Computed values

- ZrLuSi2 [Amm2, no. 38], using the YLuSi2 cell parameters: DFT-HSE06 calculated band gap E_g 0.00 eV
- UNa4O5 [I4/m, no. 87], +1.5% axial strain in the [001] direction: r²SCAN0 calculated band gap E_g 5.06 eV
- barium monoselenide [P63/mmc, no. 194]: DFT-HSE06 calculated band gap E_g 3.20 eV; vs measured: BaSe (Fm-3m): band gap = 3.58 eV
- bismuth(III) telluride [C2/m, no. 12], under 0.5 GPa: DFT (LDA) calculated band gap E_g 0.00 eV; vs measured: Bi2Te3 (rhombohedral tetradymite, R-3m) at ambient pressure: band gap = 0.15 eV (spectroscopy)
- rutile stannic oxide: r²SCAN+rVV10 calculated band gap E_g 1.67 eV; vs measured: band gap = 3.7 eV (rutile, 0 K)
- Ba3Nb2TiO9 [P-3m1], at 5 GPa: PBEsol+DMFT calculated band gap E_g 0.00 eV
- Al11Ti5 [P4mm, no. 99], +3.6% axial strain in the [110] direction: DFT-r2SCAN calculated band gap E_g 0.00 eV
- selenium(VI) oxide [Cmcm, no. 63]: DD-PBE0 calculated band gap E_g 7.11 eV
- Al2PtRu [P4/mmm, no. 123]: DFT-HSE06 calculated band gap E_g 0.00 eV
- CoCuIn [I4mm], at 8 GPa: DFT-r2SCAN calculated band gap E_g 0.00 eV
- C6H4ClNO2 [P-1, no. 2]: r²SCAN+rVV10 calculated band gap E_g 3.70 eV
- Hf5Se9Te [P3m1], +2% biaxial strain in the (0001) plane, other dimensions held: HSE06+D3(BJ) calculated band gap E_g 0.30 eV
- GaPtTi4 [I422, no. 97]: DFT-r2SCAN calculated band gap E_g 0.00 eV
- LaBaNaBr6 [P3, no. 143], biaxial ε_∥ = +1%, (0001) plane: DFT-HSE06 calculated band gap E_g 5.15 eV
- Au3Pt5 [R-3m, no. 166]: DFT-HSE06 calculated band gap E_g 0.00 eV
- CoIr2In3 [P-3m1], on the lattice of CoNi2In3: DFT-HSE06 calculated band gap E_g 0.00 eV